Computed values

Compound & Space group & Case & Theory & Remark & Highest Γ-point phonon frequency [cm⁻¹] & experiment \\
\hline
Co$_5$PtPd$_2$ & #65 & - & PET-OMat-S (machine-learned potential) & without LO-TO splitting & 239 & - \\
ZnInAlTe4 & I-4 & - & PET-OMAD-S (machine-learned potential) & without LO-TO splitting & 310 & - \\
BiCuS & #1 & - & DFT-PBEsol & without LO-TO splitting & 326 & - \\
Ni$_2$Pd$_3$RuSi$_3$ & #38 & - & PET-OMat-S (machine-learned potential) & without LO-TO splitting & 391 & - \\
Al$_5$Mo & #155 & - & HSEsol & without LO-TO splitting & 418 & - \\
ordered HgIn$_{0.5}$Al$_{0.5}$Cl$_2$ & #8 & - & DFT-PBEsol & without LO-TO splitting & 489 & - \\
CdAg$_3$ & #221 & - & DFT-PBEsol & without LO-TO splitting & 163 & - \\
CuAgCo$_4$ & #38 & - & DFT-PBEsol & without LO-TO splitting & 267 & - \\
MnYGe$_2$ & #63 & - & DFT (r2SCAN) & not the ground state; doubtful; without LO-TO splitting & 318 & - \\
TiHf$_2$Si$_2$ & #12 & - & PET-OMat-S (machine-learned potential) & without LO-TO splitting & 493 & - \\
Sn$_3$InNb$_2$ & #43 & - & PET-MAD-S 1.6 (machine-learned potential) & without LO-TO splitting & 236 & - \\
SnHg$_2$S$_2$Te & #156 & - & PET-MAD-S 1.6 (machine-learned potential) & without LO-TO splitting & 198 & - \\
Cd$_2$PbSeTe$_2$ & #139 & - & DFT-PBEsol & without LO-TO splitting & 120 & - \\
SnLa$_3$O$_2$ & #139 & - & MACE-MPA-0 (machine-learned potential) & without LO-TO splitting & 283 & - \\
orthorhombic perovskite MgGeO$_3$ & - & - & MACE-MPA-0 (machine-learned potential) & without LO-TO splitting & 708 & MgGeO3 (R-3): highest zone-centre phonon 719 cm⁻¹ (powder, 293 K, Raman spectroscopy) \\
C4Cl3CoO4Si & R3 & - & rVV10 & without LO-TO splitting & 2076 & - \\
CBrN & #160 & - & SevenNet-0+D3(BJ) (machine-learned potential) & without LO-TO splitting & 2259 & CBrN (Pmmn): highest zone-centre phonon 2190 cm⁻¹ (polycrystal, 78 K, Raman) \\
C7H3F2N & P21/m & at 4 GPa & r2SCAN+D3(BJ) & without LO-TO splitting & 3293 & - \\
W$_2$ZnLa$_2$Sr$_2$O$_{12}$ & #166 & - & PET-OMat-S (machine-learned potential) & without LO-TO splitting & 819 & - \\
AlCoNbLi & #216 & - & PET-OMat-S (machine-learned potential) & without LO-TO splitting & 480 & - \\
RePd6Au2 & C2/m & - & MACE-MPA-0 (machine-learned potential) & without LO-TO splitting & 180 & - \\
Be$_3$CdSe$_2$Te$_2$ & #160 & - & MACE-MPA-0 (machine-learned potential) & without LO-TO splitting & 542 & - \\
VCuF$_6$ & #148 & - & CHGNet 0.3.0 (machine-learned potential) & without LO-TO splitting & 548 & - \\
ZnIn$_2$SiO$_4$ & #12 & - & MACE-MPA-0 (machine-learned potential) & without LO-TO splitting & 648 & - \\
Ni$_2$AgSbTe$_4$ & #121 & - & SevenNet-l3i5 (machine-learned potential) & without LO-TO splitting & 210 & - \\
MoNb$_3$C$_4$ & #166 & - & DFT-PBEsol & without LO-TO splitting & 667 & - \\
Au6Cu5 & Immm & - & MACE-MPA-0 (machine-learned potential) & without LO-TO splitting & 188 & - \\
AgCaSe$_2$ & #123 & - & SevenNet-l3i5 (machine-learned potential) & without LO-TO splitting & 233 & - \\
ordered ZnGa$_{0.5}$Al$_{0.5}$ & #51 & - & DFT-PBEsol & without LO-TO splitting & 242 & - \\
C14H8S6 & P21/c & - & HSE06+D3(BJ) & doubtful: the cell isn't fully relaxed; without LO-TO splitting & 3284 & - \\
TiPdGe & P-6m2 & - & DFT-PBEsol & without LO-TO splitting & 257 & - \\
Mn5Fe3 & Cmmm & - & MACE-MPA-0 (machine-learned potential) & without LO-TO splitting & 197 & - \\